## CaCd<sub>2</sub>Zn<sub>2</sub>Te<sub>5</sub> (R3m), +1.5% uniaxial deformation along [0001]
DFT (PBEsol) results
strain energy per atom: 1.348 meV atom⁻¹
longitudinal stress in uniaxial tension (+) or compression (−): 0.880 GPa

## YScIn2N4 (C2/m)
mTASK results
computed band gap: 2.93 eV

## Lu<sub>2</sub>Ga (I4/mmm)
optPBE-vdW results
lowest zone-centre optic mode frequency (negative when imaginary): 82.88 cm^-1

## LiInS<sub>2</sub> (R3m)
PET-OMat-S (machine-learned potential) results
remark: without LO-TO splitting
highest-frequency Γ mode without LO–TO splitting: 389 cm^-1
measured: LiInS2 (Pna21): highest zone-centre phonon 400.4 cm⁻¹ (single crystal, polarized infrared reflectivity fit)

## MgMn<sub>3</sub>SeTe<sub>3</sub> (C2)
DFT (r2SCAN) results
maximum spin magnetic moment on a single atom: 4.476 μ_B

## Ba<sub>2</sub>SrSnO (P4/mmm)
PET-OMAD-S (machine-learned potential) results
arithmetic mean of the Voigt and Reuss shear moduli: 33.63 GPa
polycrystalline Young's modulus (Hill): 79.81 GPa
highest phonon frequency at q = 0 for the cell used in the calculation: 200.7 cm^-1
enthalpy of mixing ΔH<sub>mix</sub> from the Pm-3m end members Ba<sub>3</sub>SnO and Sr<sub>3</sub>SnO: 16.74 meV atom⁻¹
Poisson's ratio from the Hill-averaged bulk and shear moduli: 0.187
speed of sound (longitudinal, polycrystalline): 3.984 km s⁻¹

## Co<sub>2</sub>CuAl (I4/mmm)
HISS results
remark: doubtful: the cell isn't fully relaxed
computed band gap: 0.00 eV

## Zr<sub>6</sub>Ti<sub>4</sub>CuAg (I4/mmm)
DFT (PBEsol) results
incompressibility: 109 GPa

## SrFe<sub>2</sub>O<sub>6</sub> (P-31m)
SevenNet-0 (machine-learned potential) results
remark: not the ground state
incompressibility: 59 GPa

## MgZnO2 (I41/amd), -2.4% uniaxial strain along [001], other dimensions held
rigid-ion Morse (force field) results
strain energy per atom: 5.892 meV atom⁻¹
longitudinal stress in uniaxial tension (+) or compression (−): -8.990 GPa

## fluorite-type AuIn<sub>2</sub>
PBEsol+SOC results
remark: without LO-TO splitting
highest-frequency Γ mode without LO–TO splitting: 122 cm^-1

## In<sub>2</sub>GaP<sub>2</sub>Sb (P3m1)
hybrid DFT (HSE06) results
elastic constant C<sub>33</sub>: 127.1 GPa
elastic constant C<sub>44</sub>: 29.34 GPa
Poisson's ratio from the Hill-averaged bulk and shear moduli: 0.279
empirical-model Hv: 4.692 GPa
speed of sound (longitudinal, polycrystalline): 4.512 km s⁻¹
S-wave velocity of the polycrystalline material: 2.497 km s⁻¹

## Ba<sub>2</sub>SeTe (R3m)
PET-OMat-S (machine-learned potential) results
energy relative to the R-3m phase: 79.92 meV atom⁻¹

## PbNb<sub>2</sub>O<sub>6</sub> (C2/m)
AM05 results
S-wave velocity of the polycrystalline material: 2.651 km s⁻¹
θ<sub>D</sub> from the mean sound velocity: 358.3 K

## SrPt5 (P6/mmm), +2.4% biaxial strain in the (10-10) plane
HSEsol results
average volume per atom: 18.6 A^3/atom
measured: unstrained SrPt5 (P6/mmm): volume 18.35 Å³/atom (diffraction)

## ScRhPtSn (I-4m2)
DFT (PBEsol) results
remark: without LO-TO splitting
highest-frequency Γ mode without LO–TO splitting: 271 cm^-1

## ScInGaN<sub>3</sub> (P3m1), at p = 6 GPa
MVS results
computed minimum direct band gap: 2.718 eV

## Na<sub>2</sub>HgSiS<sub>3</sub>Se (Cm)
hybrid DFT (HSE06) results
lowest zone-centre optic mode frequency (negative when imaginary): 50.14 cm^-1

## Sn<sub>2</sub>GeSi<sub>2</sub> (R-3m), biaxially strained by +1.6% in the (0001) plane, cell otherwise fixed
hybrid DFT (HSE06) results
strain energy per atom: 6.170 meV atom⁻¹
mean in-plane stress (negative in compression): 2.293 GPa

## Pb<sub>2</sub>Cd<sub>2</sub>S<sub>3</sub>Te (Pm)
MACE-MPA-0 (machine-learned potential) results
lowest zone-centre optic mode frequency (negative when imaginary): 26.08 cm^-1

## Be3Hg2ZnTe6 (P3m1)
revTPSS results
hole conductivity effective mass (directional harmonic mean): 0.225 m₀

## K3TaSeTe3 (R3m), +0.8% uniaxial strain along [1-100]
hybrid DFT (HSE06) results
average volume per atom: 38.7 A^3/atom

## AgCd2AlSe4 (I-42m)
DFT (PBEsol) results
formation energy per atom: -0.57 eV atom⁻¹

## CaInGa<sub>2</sub> (Cmcm)
DFT (PBEsol) results
average volume per atom: 21.8 A^3/atom

## Cd<sub>2</sub>SnPbGe<sub>2</sub>P<sub>2</sub>As<sub>2</sub> (P1)
vdW-DF2 results
formation energy per atom: 0.00 eV atom⁻¹

## CsTiO<sub>6</sub>Cl (P312)
DFT (PBEsol) results
formation energy per atom: -1.07 eV atom⁻¹

## Rh<sub>2</sub>CuSi (P4/mmm)
DFT (PBEsol) results
formation energy per atom: -0.54 eV atom⁻¹

## BaRhGa (P4/nmm), on the lattice of SrRhGa
DFT (r2SCAN) results
N(E) within ~0.2 eV of E<sub>F</sub>: 0.325 states/eV per atom

## Ga<sub>5</sub>AlSb<sub>6</sub> (P31m)
DFT (PBEsol) results
formation energy per atom: -0.11 eV atom⁻¹

## ZnPtSn (F-43m)
DFT (PBEsol) results
formation energy per atom: -0.45 eV atom⁻¹

## PtBiTe (Pmn2<sub>1</sub>), +2.4% [001] uniaxial strain, lateral dimensions fixed
DFT (r2SCAN) results
remark: without LO-TO splitting
highest-frequency Γ mode without LO–TO splitting: 147 cm^-1

## rock-salt SrSe (Fm-3m), (001)-plane biaxial strain: -1.2%
mBEEF results
average volume per atom: 30.8 A^3/atom
measured: unstrained SrSe (Fm-3m): volume 30.23 Å³/atom (diffraction)